DFT results

Pb3CdSSe3, neutral Se-on-S antisite in a sheet, 32-atom cell by HSE06 => vertical height h between the lowest and highest atoms 3.265 Å, average nearest-neighbor outward relaxation at the defect site 0.045 Å, greatest distance moved by any host atom 0.051 Å
W3Si4 in I4/mmm, tetragonal, (100) slab, 4.8 Å film by BLYP (remark: doubtful: it includes the strain energy of another functional's geometry) => γ_surf 2.07 J/m²
HfW2 in P6_3/mmc, hexagonal, manganese substitutional on tungsten (Mn_W) (6-fold site), 1 in 24 by r²SCAN => unit-cell parameter a 5.381 Å, c lattice constant 8.625 Å, average nearest-neighbor distance at the 6-coordinate dopant site 2.614 Å, ΔV_atom/V_atom -0.981 %
Li2AgAsS4 in I-42m, tetragonal, (100) slab, 11.1 Å film by sX-LDA => E_vac − E_CBM 4.55 eV
Fe2Ni3 in C2/m, monoclinic by WC (remark: doubtful: it includes the strain energy of another functional's geometry) => E_f -0.05 eV per atom
CsCNSe in Pnma, orthorhombic by r²SCAN => E_f -0.50 eV per atom
Ta2RhAl3 in P6_3/mmc, hexagonal, vanadium substitutional on tantalum, 1 in 12 by r²SCAN => density of states N(E) averaged over approximately E_F ± 0.4 eV 0.580 states/eV per atom
Cs2PbCl2At2 in I4/mmm, tetragonal, neutral hydrogen interstitial defect (H_i), 35-atom cell by DD-RSH-CAM (remark: doubtful: the k-points may have missed a band edge, or a crossing of bands) => calculated largest eigenvalue gap in the neighborhood of the Fermi level 4.204 eV, calculated HOMO-LUMO gap 4.204 eV
NiCu3Al2 in P3m1, trigonal by BLYP+SOC => density of states N(E) averaged over approximately E_F ± 0.4 eV 0.503 states/eV per atom
Ba2Ag2S2Se in C2/m, monoclinic by r²SCAN => atomic volume 28.6 Å3/atom
Sr3CuSn3 in P-1, triclinic, calcium substitutional on strontium (Ca_Sr) (14-fold site), 1 in 12 by HISS => density of states N(E) averaged over approximately E_F ± 0.4 eV 0.234 states/eV per atom
Au5Ag5Sn2 in C2/m, In substituting for Sn, 1 in 6 by r2SCAN+rVV10 => substitution energy -0.38 eV
CaIr2SiGe in I4mm, tetragonal, (100) slab, 4.1 Å film by PBEsol => γ_surf 1.83 J/m²
Ag12CuIn3 in P4/mmm, neutral Ag vacancy (site 2 of 5), 32-atom cell, from the pure elements by PET-OMat-S (machine-learned potential) => formation energy 0.47 eV
Ta in Im-3m, (001) surface, 14.8 Å film by r²SCAN => average nearest-neighbor distance 2.806 Å, slab thickness d between the centres of the outermost atoms 12.84 Å, minimum interatomic distance 2.744 Å
TaV2Ni6Zn3 in Cmmm, orthorhombic by WC => density of states N(E) averaged over approximately E_F ± 0.4 eV 0.659 states/eV per atom
TiCo2Al3 in P4/mmm, tetragonal, (110) slab, 7.9 Å film by HSE06 (remark: doubtful) => WF 4.53 eV
Hg2Zn2S3Se in Cm, neutral Se-on-Hg antisite (next to 4 S), 32-atom cell, from the pure elements by PBEsol => formation energy 1.83 eV
Ba8Pd3Cu in R-3m, rhombohedral, neutral barium vacancy defect (Vac_Ba) (next to 3 Pd), 24-atom cell, from the pure elements by PBEsol => formation energy 2.07 eV
LiSrSb in P4/nmm by HSE12 => C44 28.16 GPa, Poisson's ratio (Hill) 0.207, longitudinal wave velocity of the polycrystalline aggregate 4.040 km/s, aggregate shear-wave velocity V_S 2.455 km/s, Debye temperature from elastic constants 267.0 K
Gd2Te3 (gadolinium(III) telluride) in Pnma, orthorhombic, (100) slab, 11.9 Å film by PET-OMat-S (machine-learned potential) => γ_surf 0.25 J/m²
HfZr2Ti5N8 in R3m, rhombohedral by PET-OMat-S (machine-learned potential) => bulk elastic modulus 253 GPa
Ti3InAl2 in P4/mmm, Nb substituting for Ti (next to 8 Al and 4 Ti), 1 in 12 by r²SCAN => substitution energy 0.09 eV
HfFe5B2 in Immm, orthorhombic, chlorine substitutional on boron (Cl_B), 25% Cl by r2SCAN+rVV10 => density of states N(E) averaged over approximately E_F ± 0.4 eV 0.501 states/eV per atom, spin polarisation near the Fermi level -10.80 %, total spin moment per cell 24.26 μB, maximum local spin moment 2.736 μB
ZnAl2Se4 (zinc aluminum selenide) in I4_1/amd, tetragonal, phosphorus substitutional on selenium (P_Se), 1 in 32 by MACE-MPA-0 (machine-learned potential) => substitution energy 1.45 eV
Co2NiAl3 in P3m1, (11-20) surface, 8.1 Å film by r²SCAN (remark: doubtful) => γ_surf 1.62 J/m²
BaS3 (barium trisulfide) in Aea2, orthorhombic, (100) slab, 3.4 Å film by HISS => calculated E_gap 2.57 eV [experimental value: BaS3 (P-421m): band gap = 2.51 eV (nanostructure, diffuse reflectance)]
MgZn3Te4 in P3m1, (11-20) surface, 10.8 Å film by GAM => E_vac − E_CBM 3.31 eV
Li2CaBr4 in C2/m, monoclinic, (110) slab, 12.1 Å film by r2SCAN+D3(BJ) => γ_surf 0.34 J/m²
Al2PAs in Pca2_1, orthorhombic, neutral aluminum-on-arsenic antisite defect (Al_As), 32-atom cell, from the pure elements by LDA (remark: doubtful: it includes the strain energy of another functional's geometry) => formation energy 2.25 eV
InGaAl2P4 in Amm2, orthorhombic, titanium substitutional on indium (Ti_In), 1 in 4 by DD-r2SCANH => calculated HOMO-LUMO gap 1.367 eV, total spin moment per cell 1 μB, maximum local spin moment 0.827 μB
SrMnSi, slab model of the (100) surface, about 10 Å thick (on the ordered crystal's own axes) by optPBE-vdW => net magnetic moment μ 0.77 μB per atom